compound; symmetry; case; functional; remark; result; experiment
rock-salt copper iodide; -; -; HSE06; -; theoretical energy gap 0.89 eV; CuI (F-43m): band gap 2.95 eV
ZrNF; Pmmn; -; HSE06+D3; -; "theoretical minimum vertical gap between the valence and conduction bands 3.26 eV; crystallographic density Dx 5.55 g cm⁻³; ΔE vs. competing phases 86 meV/atom"; -
potassium silver silicide (KAg2Si2); I4/mmm, #139; -; PBE; -; magnetic moment per atom 0.00 μB/atom; -
Cs3SbO4; P2_1/m, #11; -; r2SCAN; -; "crystallographic density Dx 4.78 g cm⁻³; ΔE vs. competing phases -168 meV/atom; cohesive energy 3.70 eV per atom"; -
h-BN strained by (+3%, +3%) with C substituting for B at (0,0) and for N at (-1,-2); -; -; HSE06; -; "ZPL energy 2.500 eV; Huang–Rhys parameter S 4.13; inverse radiative decay rate 15.1 ns; Stark difference dipole 10.7 D; E(triplet) − E(ground state) 1.65 eV"; -
Cs2Mg2(SO4)3; P2_13, #198; -; DD-r2SCANH with spin-orbit coupling; -; smallest vertical gap relative to the band gap Eg, both from DD-r2SCANH 0.01 eV; -
SnS, doped with 10^19.85 cm⁻³ Na, grown at 450 °C with anion share 0.7; -; -; r2SCAN; in holes, at the solubility limit; log₁₀(doping limit/cm⁻³) 20.41; -
lutetium copper sulfide (LuCuS2); P3m1, #156; -; r2SCAN; -; ΔEf -1.56 eV per atom; -
intermetallic Cs2Pd3Hg4Tl; R-3m, #166; -; r2SCAN; -; theoretical energy gap 0.00 eV; -
rubidium silver chloride (Rb2AgCl3); Pnma, #62; -; r2SCAN+rVV10; -; "crystallographic density Dx 3.60 g cm⁻³; ΔE vs. competing phases -9 meV/atom; cohesive energy 3.22 eV per atom"; -
intermetallic LuMg3; P4/nmm, #129; -; r2SCAN; -; "crystallographic density Dx 4.27 g cm⁻³; ΔE vs. competing phases 12 meV/atom; cohesive energy 2.39 eV per atom; Fermi-level density of states 0.36 per eV per atom"; -
Sc2NbSb2; P4/nmm; -; r2SCAN+rVV10; -; mean atomic volume 22.7 Å³/atom; -
SmF3; Pnma; -; r2SCAN; -; "crystallographic density Dx 6.74 g cm⁻³; ΔE vs. competing phases -1066 meV/atom"; density 6.64 g/cm³ (YF3 type, phase obtained by shock compression)
intermetallic Pt3Ga7; Im-3m, #229; -; r2SCAN+rVV10; -; mean atomic volume 16.8 Å³/atom; -
LaCe; P4/nmm; (101) surface; PBE; -; specific surface energy 0.83 J/m^2; -
CaAl2ThO6; R32; -; DD-r2SCANH with spin-orbit coupling; -; theoretical energy gap 7.68 eV; -